Computed values

B6Bi (R-3m, #166)
functional: PBEsol+D3(BJ)
volume: 10 Å³ per atom

chalcopyrite AgAlTe2, -3% (100) biaxial strain
functional: PET-MAD-S 1.6+D3(BJ) (machine-learned potential)
volume: 29 Å³ per atom
measured: unstrained AgAlTe2 (I-42d): volume 29.31 Å³/atom (diffraction)

HgPbS2 (P-4m2, #115)
functional: r²SCAN
volume: 31 Å³ per atom

Ga8Al4AsPSb10 (Cm, #8)
functional: PBEsol
volume: 28 Å³ per atom

Pb3O4 (Pbam), at 9 GPa
functional: HSE06
volume: 15 Å³ per atom
measured: Pb3O4 (P42/mbc) at ambient pressure: volume 18.20 Å³/atom (293 K, diffraction)

NiFe3O6 (Cmmm, #65), -4.5% uniaxial strain parallel to [001]
functional: PET-OMat-S (machine-learned potential)
volume: 11 Å³ per atom

VN2S6 (R3, #146)
functional: r2SCAN+D3(BJ)
volume: 17 Å³ per atom

Sr2CaMgCu4Sb4 (C2/m), +1% biaxial strain in the (001) plane
functional: PBEsol
volume: 23 Å³ per atom

KIn2TiCl6 (R3), -2% uniaxial strain along [1-100]
functional: PBEsol
volume: 29 Å³ per atom

Tl2MnSiTe4 (I-42m, #121)
functional: SevenNet-l3i5 (machine-learned potential)
volume: 33 Å³ per atom

CsRb2Ag3As2 (R-3m, #166), -3% (0001) biaxial strain
functional: PET-MAD-S 1.6 (machine-learned potential)
volume: 30 Å³ per atom

Cs6O2ClBr (Cmmm, #65)
functional: MACE-MPA-0 (machine-learned potential)
volume: 38 Å³ per atom

HfIrFeB2 (I-4m2, #119)
functional: PBEsol
volume: 11 Å³ per atom

ScZn2SbO6 (R3, #146)
functional: PBEsol
volume: 11 Å³ per atom

TlCdCrF6 (P312, #149)
functional: PBEsol
volume: 17 Å³ per atom

K3SbO4 (Imm2, #44)
functional: PBEsol
volume: 23 Å³ per atom

B3AlNP3 (Amm2, #38)
functional: SevenNet-0 (machine-learned potential)
volume: 11 Å³ per atom

Sr4Ag3Sn (Pmm2, #25), +2% (001) biaxial strain
functional: PBEsol
volume: 32 Å³ per atom

AgAlGeO4 (C2, #5)
functional: PBEsol
volume: 14 Å³ per atom

ZrTiSe2Te2 (P3m1, #156), pressure: 1.5 GPa
functional: r2SCAN+D3(BJ)
volume: 25 Å³ per atom

ScInGa2O6 (Imm2, #44)
functional: MACE-MPA-0 (machine-learned potential)
volume: 12 Å³ per atom

TiPt2CoGe2 (P-6m2, #187)
functional: HSE06
remark: doubtful
volume: 15 Å³ per atom

La4Bi3Te (P2/c, #13), -1% (100) biaxial strain
functional: PBEsol
volume: 34 Å³ per atom

Y8Pd (P-62m, #189)
functional: SevenNet-l3i5 (machine-learned potential)
volume: 30 Å³ per atom

Ga2Al2NAs3 (P-4m2), +1.5% biaxial strain in the (001) plane
functional: r²SCAN
volume: 20 Å³ per atom

TaAl2 (P6422)
functional: r²SCAN
volume: 17 Å³ per atom

Mn3CoIn4 (P4/mmm)
functional: SOGGA
volume: 16 Å³ per atom

HgCl2 (Pnma, #62), +4.5% (100) biaxial strain
functional: r2SCAN+D3(BJ)
remark: doubtful: two programs disagree under rev-vdW-DF2
volume: 28 Å³ per atom
measured: unstrained HgCl2 (Pnma): volume 27.37 Å³/atom (diffraction)

Cr8Ru (I4/mmm, #139)
functional: MACE-MPA-0 (machine-learned potential)
volume: 12 Å³ per atom

MgZn3S4 (P-43m, #215)
functional: HISS
volume: 20 Å³ per atom

Ag2InGaS4 (I-42m, #121)
functional: PET-MAD-S 1.6+D3(BJ) (machine-learned potential)
volume: 23 Å³ per atom

YC (Cmcm, #63)
functional: HISS+SOC
volume: 16 Å³ per atom